When BaZr4P6O24 (R-3) is measured, the volume is 14.77 Å³/atom (diffraction). According to r2SCAN, NZP-type BaZr4P6O24 has an atomic volume of 15.0 Å³/atom. According to r2SCAN, aluminate sodalite Al6Cd4O12S has an atomic volume of 15.0 Å³/atom. According to r2SCAN, SnNb3S6 (P63/mcm) has an atomic volume of 21.3 Å³/atom. According to r²SCAN+U, ilmenite-type MnZnO3 has an atomic volume of 9.8 Å³/atom. At the r²SCAN+rVV10 level, Hg3MgSe4 (P-43m, No. 215) shows an atomic volume of 28.2 Å³/atom. In experiments on Bi2LuO4Cl (P4/mmm), the volume is 16.18 Å³/atom (diffraction). According to r2SCAN, Bi2LuO4Cl (P4/mmm, No. 123) has an atomic volume of 16.4 Å³/atom. At the r2SCAN level, barium cadmium tantalate (P-3m1, No. 164) shows an atomic volume of 14.6 Å³/atom. Measurements on CdCl2 (R-3m) find a volume of 24.94 Å³/atom (diffraction). At the r²SCAN+rVV10 level, CdCl2 (R-3m) shows an atomic volume of 24.7 Å³/atom. At the r²SCAN+rVV10 level, AlInMnTe4 (I-4, No. 82) shows an atomic volume of 33.2 Å³/atom. Experimentally, Ca2GeO4 (Pnma) has a volume of 14.46 Å³/atom (295 K, diffraction). According to r2SCAN, dicalcium germanate (Fddd, No. 70) has an atomic volume of 13.9 Å³/atom. At the r2SCAN level, CeNa2S3 (C2/m, No. 12) shows an atomic volume of 23.4 Å³/atom. At the r²SCAN+rVV10 level, In2CuAgTe4 (I-42m, No. 121) shows an atomic volume of 31.5 Å³/atom.